DFT-PBEsol predicts that a (001)-oriented surface of CuBa<sub>2</sub>O<sub>3</sub> (Immm, orthorhombic) (19.5-Å-thick slab) has a computed E<sub>gap</sub> of 0.0 eV.

DFT-r2SCAN predicts that a film with its surfaces parallel to the (110) planes of FeCo (~10 Å thick) has a vacuum work function of 5.0 eV.

DFT-PBE predicts that HfSiO<sub>4</sub> (hafnium silicate) (P2<sub>1</sub>/c, monoclinic) has a V/N of 10 Å³/atom. In the lab, HfSiO4 (I41/amd) shows a volume of 10.73 Å³/atom (diffraction).

revTPSS predicts that a (100)-oriented surface of PbBr<sub>2</sub> (lead bromide) (P4<sub>2</sub>/mnm, tetragonal) (17.6-Å-thick slab) (remark: doubtful: it includes the strain energy of another functional's geometry) has a γ<sub>surf</sub> of 0.1 J/m².

PBE0@PBE predicts that a (110)-oriented surface of vacancy-ordered double perovskite cesium hexabromoplatinate (11.3-Å-thick slab) has a computed min. direct gap of 3.127 eV. As measured, bulk Cs2PtBr6 (Fm-3m) has an optical gap of 1.88 eV (powder).

AM05 predicts that NiFe<sub>3</sub>SbAs<sub>7</sub> (Pm, monoclinic) (remark: doubtful: it includes the strain energy of another functional's geometry) has an alloy formation enthalpy from the P2/m parent compounds Fe<sub>3</sub>NiSb<sub>8</sub> and Fe<sub>3</sub>NiAs<sub>8</sub> of 28.79 meV/atom.

DFT-PBEsol gives a germanium-for-aluminum substitution (site 2 of 3) in ordered Nb<sub>0.5</sub>Ta<sub>0.5</sub>Al<sub>3</sub> (Cmmm, orthorhombic) (1 out of 24) a unit cell dimension a of 5.415 angstrom, a b lattice parameter of 8.509 angstrom, a c lattice constant of 5.415 angstrom, a mean distance between the dopant and its 12 nearest neighbours of 2.823 angstrom and an atomic volume change ΔΩ/Ω<sub>0</sub> of -0.186 %.

DFT (LDA) predicts that the (100) surface of MnP-type NiSi (Pnma) (5.2 Å film) has a vacuum work function of 5.1 eV. Measurements on NiSi (Pnma) find a work function of 4.82 eV.